First-principles data

Task: estimate the DFT (PBE) result for InGaPAs in No. 31.
Answer: E_form -0.29 eV atom⁻¹

Q: What does revPBE give for IrCuAl2 in No. 186?
A: The near-Fermi-level density of states (DOS, window half-width ≈ 0.2 eV) is 0.405 states/eV per atom.

Q: What does DFT (PBEsol) give for K2NaCl3 in P-3m1?
A: The a-axis lattice constant is 4.253 angstrom and the c-axis lattice parameter is 10.52 angstrom.

Q: What does PET-MAD-S 1.6 (machine-learned potential) give for hexagonal zinc sulphide?
A: The E_form is -1.02 eV atom⁻¹.
Experimentally, ZnS (zinc blende, F-43m) has a formation enthalpy of -49.2 kcal/mol (298 K).

Q: What does PBE+D3(BJ) give for Sb2SeSI2 in Pmc21?
A: The CBM effective mass is 0.33 m_0.

Task: estimate the DFT (PBE) result for the (111) surface of Cs2SnI6 in Fm-3m (13.9 Å film).
Answer: calculated band-gap energy 0.49 eV

Task: estimate the DFT (PBE) result for ordered Cs0.5Na0.5F in No. 166.
Answer: a-axis lattice constant 3.806 angstrom, c-axis lattice parameter 19.24 angstrom, crystallographic density Dx 4.002 g/cm3, nearest-neighbor distance averaged over all atoms 2.631 angstrom and smallest interatomic separation 2.526 angstrom

Task: estimate the DFT-LDA result for the (100) surface of Li2Bi2Se3S in Imm2 (14.0 Å film).
Answer: surface energy per unit area 0.38 J m-2

Task: estimate the vdW-DF-cx result for a neutral vacancy on the N sublattice (V_N) (site 4 of 8) in ordered Si0.5Ge2.5N4 in No. 6 (28-site supercell, all Δμ = 0 relative to the elemental phases) (remark: doubtful: it includes the strain energy of another functional's geometry).
Answer: defect formation enthalpy ΔHf 2.31 eV

Q: What does DFT (PBE) give for fluorite-type cobalt disilicide?
A: The a-axis lattice constant is 5.358 angstrom, the crystallographic density Dx is 4.971 g/cm3, the nearest-neighbor distance averaged over all atoms is 2.320 angstrom and the smallest interatomic separation is 2.320 angstrom.
When it is measured, a = 5.36 Å (fluorite, 298 K) and the density is 4.94 g/cm³ (fluorite, pycnometry).

Q: What does r2SCAN+rVV10 give for a two-dimensional crystal of ordered Sb2Se1.5Te1.5 in No. 10 (1-layer-thick film)?
A: The nearest-neighbor distance averaged over all atoms is 2.866 angstrom, the distance between the outermost atomic planes is 7.597 angstrom, the a-axis lattice constant is 4.142 angstrom and the lattice constant b is 7.126 angstrom.

Q: What does PBE0@PBE give for the beta-NaFeO2-type magnesium silicon nitride (100) surface (film 5.3 angstroms in thickness)?
A: The electron affinity (EA) is 1.89 eV.

Task: estimate the DFT (PBE) result for the LiAgF2 (100) surface in No. 31 (film 7.8 angstroms in thickness).
Answer: nearest-neighbor distance averaged over all atoms 1.957 angstrom, distance between the top and bottom atomic planes of the slab 6.394 angstrom and smallest interatomic separation 1.812 angstrom

Q: What does PBE+rVV10L give for the indium(III) nitride (110) surface in No. 216 (film 16.1 angstroms in thickness)?
A: The electron affinity (EA) is 4.92 eV.
When InN (P63mc) is measured, the electron affinity is 5.8 eV (approximate).

Task: estimate the PET-OMat-S (machine-learned potential) result for the (010) surface of SnSi3CGe3 in Cm (5.7 Å film).
Answer: surface energy per unit area 0.79 J m-2

Task: estimate the revPBE result for the (0001) surface of hexagonal La2O3 in P-3m1 (12.4 Å film).
Answer: VBM depth below vacuum 5.28 eV

Q: What does PBE0 give for ordered Al0.25Ga0.75Sb in No. 156 (remark: doubtful: it includes the strain energy of another functional's geometry)?
A: The mixing energy relative to AlSb and GaSb in the P63mc structure is 1.245 meV atom⁻¹.

Task: estimate the r2SCAN meta-GGA result for the potassium nitrate (11-20) surface in No. 160 (film 11.0 angstroms in thickness).
Answer: VBM depth below vacuum 6.41 eV

Task: estimate the DFT-LDA result for ordered MoS0.5Te1.5 in No. 44.
Answer: calculated maximum bandgap in the neighbourhood of the Fermi energy 0.538 eV and calculated ε(lowest unoccupied) − ε(highest occupied) 0.538 eV

Task: estimate the r2SCAN meta-GGA result for YScTa2O8 in No. 3.
Answer: mean separation ⟨d⟩ between tantalum and its 6 closest neighbors 2.011 angstrom

Q: What does PET-MAD-S 1.6 (machine-learned potential) give for the PtSn4 (001) surface in No. 68 (film 13.1 angstroms in thickness)?
A: The surface energy per unit area is 0.60 J m-2.

Q: What does DFT (PBE) give for Ge-site P (P_Ge) (next to 1 Pb and 3 Si) in PbSiGe2 in No. 160 (1/14 substitution)?
A: The a-axis lattice constant is 4.230 angstrom, the c-axis lattice parameter is 21.14 angstrom, the average of the 4 shortest interatomic distances from the doping site is 2.560 angstrom and the ΔV/V (per-atom volumes) is 0.035 %.

Q: What does HSE06@PBE give for beta-indium monoselenide in No. 194?
A: The calculated band-gap energy is 0.98 eV.
When it is measured, the band gap is 1.28 eV.

Task: estimate the PBE+D3(BJ) result for a two-dimensional crystal of HfSSe in No. 156 (layer count 4).
Answer: cleaving energy 0.44 J m-2